Computed values

When Hf2 Ir1 Rh1 in Fm-3m (keeping the Y2IrRh lattice) is calculated with rMS-RPBEl, the density of states within about 0.2 eV of the Fermi energy is 0.921 states/eV per atom and the average Fermi velocity is 4.429 10⁵ m/s.

We ran DFT (PBEsol) on Ba1 Zn3 in P4/mmm and found that its density of states within about 0.2 eV of the Fermi energy is 0.592 states/eV per atom, its polycrystalline shear modulus in the Voigt-Reuss-Hill approximation is 8.22 GPa, its aggregate Young's modulus Y (VRH) is 22.91 GPa, its direction-averaged ω_p is 5.677 eV, its ħω_p,ab is 6.364 eV and its unscreened plasma frequency along c is 3.960 eV.

We ran DFT (r2SCAN) on O1 Pb2 Sn1 Sr1 in P4/mmm (remark: doubtful) and found that its density of states within about 0.2 eV of the Fermi energy is 0.193 states/eV per atom.

We ran DFT (LDA) on C1 Ge2 Sn5 in Pmm2 and found that its density of states within about 0.2 eV of the Fermi energy is 0.198 states/eV per atom.

When L10 CoPt in P4/mmm is calculated with TM, the density of states within about 0.2 eV of the Fermi energy is 0.865 states/eV per atom, the average Fermi velocity is 4.368 10⁵ m/s, the spin polarisation of the electronic states near the Fermi level is -55.72 % and the highest spin moment of any atom is 1.947 μ_B. As measured, it has an ordered moment of 1.7 μB (for Co, on a powder).

We ran optB88-vdW on Al3 Cu1 La1 in I4mm and found that its density of states within about 0.2 eV of the Fermi energy is 0.294 states/eV per atom.

When Hf1 N3 Zr2 in Immm is calculated with DFT (LDA), the density of states within about 0.2 eV of the Fermi energy is 0.325 states/eV per atom.

When CuAl4Si in R-3m (on the lattice of PtAl4Si) is calculated with DFT (PBEsol), the density of states within about 0.2 eV of the Fermi energy is 0.319 states/eV per atom, the direction-averaged ω_p is 6.382 eV, the ħω_p,ab is 6.998 eV, the unscreened plasma frequency along c is 4.926 eV, the (ρλ)_avg over directions is 11.61 10⁻¹⁶ Ω m² and the basal-plane ρλ is 9.914 10⁻¹⁶ Ω m².

When cubic perovskite BaMoO3 in Pm-3m (+1.2% equibiaxial strain in (001)) is calculated with LDA (VWN), the density of states within about 0.2 eV of the Fermi energy is 0.389 states/eV per atom.

When Pd1 Sr1 Te1 in P-6m2 is calculated with rev-vdW-DF2, the density of states within about 0.2 eV of the Fermi energy is 0.182 states/eV per atom, the average Fermi velocity is 3.881 10⁵ m/s, the polycrystalline shear modulus in the Voigt-Reuss-Hill approximation is 21.98 GPa, the aggregate Young's modulus Y (VRH) is 58.37 GPa, the elastic modulus C11 is 109.7 GPa and the elastic modulus C12 is 74.86 GPa.

When Mo1 Nb1 Ni1 Ta1 in F-43m (keeping the TaNbMoRh lattice) is calculated with MS2, the density of states within about 0.2 eV of the Fermi energy is 1.007 states/eV per atom, the average Fermi velocity is 2.873 10⁵ m/s, the spin polarisation of the electronic states near the Fermi level is -13.61 % and the highest spin moment of any atom is 0.666 μ_B.

We ran r²SCAN+SOC on Cu2 Ge1 Te3 in Imm2 ((010) plane strained biaxially by +2%, remaining dimensions unchanged) and found that its density of states within about 0.2 eV of the Fermi energy is 0.168 states/eV per atom, its strain-induced change in total energy is 8.227 meV/atom and its average of the two in-plane principal stresses (tension taken as positive) is 2.330 GPa.

We ran optB88-vdW on Cr5 Ta1 in P6/mmm and found that its density of states within about 0.2 eV of the Fermi energy is 0.860 states/eV per atom.

When Cd1 Pt5 Sb1 in P4/mmm is calculated with hybrid DFT (HSE06), the density of states within about 0.2 eV of the Fermi energy is 0.323 states/eV per atom, the polycrystalline shear modulus in the Voigt-Reuss-Hill approximation is 62.57 GPa, the aggregate Young's modulus Y (VRH) is 169.4 GPa, the elastic modulus C11 is 243.5 GPa, the elastic modulus C12 is 167.3 GPa and the elastic modulus C13 is 166.8 GPa.

We ran N12-SX on 1T-TiSe2 in P-3m1 and found that its density of states within about 0.2 eV of the Fermi energy is 0.097 states/eV per atom.

When Mn2P in P4/nmm is calculated with DFT (LDA) (remark: not the ground state), the density of states within about 0.2 eV of the Fermi energy is 0.995 states/eV per atom, the spin polarisation of the electronic states near the Fermi level is -3.91 % and the highest spin moment of any atom is 2.585 μ_B. As measured, Mn2P (hexagonal, P-62m) has an ordered moment of 0.02 μB (for Mn, 4.2 K, Mn I site).